First-principles data

3R-WS2 was studied in HSE06, where its theoretical energy band gap equals 1.60 eV. When WS2 (R3m) is measured, the optical gap is 2.07 eV (3R). Rb4Hg3Sn3F18 (space group P-3) was studied in HSE06, where its theoretical energy band gap equals 3.11 eV. CsSnCl3 (space group Cmcm) was studied in HSE06, where its theoretical energy band gap equals 2.99 eV. Measurements on CsSnCl3 (phase not stated) find a band gap of 2.8 eV. Within HSE06, Mg6COF6 (space group Fm-3m) is found to have a theoretical energy band gap of 2.70 eV. Within G0W0 with spin-orbit coupling, Hg2GeF6 (space group R3m) is found to have a theoretical energy band gap of 4.12 eV. AgVF6 (space group R-3) was studied in G0W0 with spin-orbit coupling, where its theoretical energy band gap equals 3.04 eV. ZnCN2 (space group I-4m2) was studied in HSE06, where its theoretical energy band gap equals 4.27 eV. Experiment gives ZnCN2 (I-42d) a band gap of 4.32 eV (indirect gap). Within HSE06, CsHfIO6 (space group P312) is found to have a theoretical energy band gap of 4.00 eV.